formula; space group; system; method; remark; result; experiment
keatite (SiO2); P43212; +1.5% uniaxial strain along [001], other dimensions held; DFT-PBEsol; -; average electron effective mass 0.54 m_0; SiO2 (amorphous): electron mass 0.5 m_e (film, tunnelling effective mass, thermally grown thin oxide, Fowler-Nordheim tunnelling)
monoclinic HgAlInSe₂Te₂; C2, #5; -; DFT-PBEsol; -; average electron effective mass 0.11 m_0; -
tetragonal YNbO₄; -; -1% biaxial strain in the (001) plane; DFT-r2SCAN; doubtful; mh* (harmonic average over directions) 2.042 m_0; -
monoclinic Y₆Ag₄AlGa; C2/m, #12; +2.4% biaxial strain in the (010) plane; DFT-HSE06; -; calculated band gap 0.00 eV; -
tetragonal NaGaTe₂; P-4m2, #115; -0.5% biaxial strain in the (001) plane; HLE17; -; "strong-absorption onset (α = 10 μm⁻¹) 2.698 eV; spectral reflectance at 589 nm 20.80 %; 589 nm refractive index 2.671; k (589 nm) 0.107; 193 nm refractive index 2.245; k (193 nm) 1.532"; -
orthorhombic MgInBr₃; Pnma, #62; -; DFT-PBEsol; -; volume 27.7 Å3/atom; volume 28.69 Å³/atom (diffraction)
trigonal InAl₅As₃P₃; P3m1, #156; at 1.5 GPa; GFN1-xTB (tight binding); -; volume 21.9 Å3/atom; -
trigonal Zr₃TiC₂Sn₂; P3m1, #156; +1.2% uniaxial strain along [11-20]; DFT-HSE06; -; volume 17.2 Å3/atom; -
tetragonal TiNb₂WCo₂; I4mm, #107; -; HISS; -; calculated band gap 0.00 eV; -
rhombohedral Cd₆HgTe₇; R3m, #160; -; PET-OMAD-S+D3(BJ) (machine-learned potential); -; ΔEf -0.24 eV per atom; -
orthorhombic MoRh₂Co; Cmcm, #63; -; DFT-r2SCAN; doubtful; net magnetic moment μ 0.35 μB/atom; -
cubic ZrRu₇; Fm-3m, #225; -; GFN1-xTB (tight binding); -; volume 15.9 Å3/atom; -
tetragonal WMn₂Ge; P4/mmm, #123; +1.5% biaxial strain in the (001) plane; DFT-PBEsol; -; "DOS near EF (about ±0.2 eV) 0.474 states/eV per atom; average Fermi velocity 3.263 10⁵ m/s; strain energy per atom 7.833 meV per atom; ⟨σ∥⟩ (tension positive) 6.580 GPa"; -
trigonal LiCu₂F₆; P321, #150; -; DFT-PBEsol; doubtful; ΔEf -1.75 eV per atom; -
rhombohedral PtCu₆; R-3, #148; -; DFT-HSE06; -; bulk modulus 145 GPa; -
orthorhombic W₃MoSi₂; Fmm2, #42; -; PET-MAD-S 1.6 (machine-learned potential); -; ΔEf -0.19 eV per atom; -